First-principles data

- In4GeSb2S (space group I-42m, #121): DFT-HSE06 volume 31.4 Å³ per atom
- intermetallic YZn2Ga2 (space group I4/mmm, #139): DFT-PBEsol lowest optical phonon at the zone centre (negative if imaginary) 76.08 cm⁻¹, resistivity from phonons at 300 K (in the basal plane) 11.96 μΩ cm, resistivity from phonons at 300 K (along c) 24.37 μΩ cm, electron-phonon coupling constant λ 0.337, electrons' mean free path at 300 K 11.61 nm
- A15 V3Ir, +1.2% biaxial strain in the (111) plane: DFT-PBEsol volume 13.4 Å³ per atom [experiment: unstrained V3Ir (Pm-3n): volume 13.70 Å³/atom (diffraction)]
- potassium lutetium iron oxide KLu2FeO6 (space group R-3, #148): DFT-PBEsol density 6.631 g/cm³, mean distance to the nearest neighbour 1.995 Å, lattice constant a 5.813 Å, lattice constant c 13.88 Å, mean distance from the Lu site to its 6 nearest neighbours 2.211 Å
- intermetallic Pd4Zn2AgSn (space group P4/mmm, #123): DFT-PBEsol lowest optical phonon at the zone centre (negative if imaginary) -29.93 cm⁻¹
- cesium rubidium aluminum sulfide CsRbAl2S4 (space group C2, #5): DFT-r2SCAN volume 30.1 Å³ per atom
- Ba8P4SO (space group C2/m): DFT-PBEsol highest zone-centre vibration of the computed cell 347.5 cm⁻¹
- NbPdGe (space group P-62m): DFT-HSE06 volume 15.7 Å³ per atom
- CdZn5S4Te2 (space group Cm, #8): PBEsol+D3 computed band gap 0.91 eV
- strontium titanium nitride SrTiN2 (space group P4/nmm, #129): RS-DDH computed band gap 1.63 eV [experiment: band gap 1.63 eV (polycrystal, optical absorption edge)]
- intermetallic Y3AuZn2 (space group P4/mmm, #123): DFT-r2SCAN energy of formation -0.59 eV per atom
- intermetallic Ti2CrMn2Fe (space group C2/m, #12), on the lattice of Zr2CrMn2Fe: EV93 (remark: doubtful) net moment 0.57 μB per atom
- HgZn3S2Se2 (space group Cmm2, #35): DFT-r2SCAN energy of formation -0.73 eV per atom
- MgGa2S3Se (space group P1, #1), on the lattice of CdGa2S3Se: DFT-r2SCAN static permittivity 8.1
- 3C-AlN, -1.5% uniaxial strain along [111]: DFT-HSE06 computed smallest direct gap 5.565 eV [experiment: AlN (F-43m): smallest direct gap 5.93 eV (film, spectroscopic ellipsometry)]
- Ca4I5Cl3 (space group Cm, #8): r2SCAN+rVV10 energy of formation -2.35 eV per atom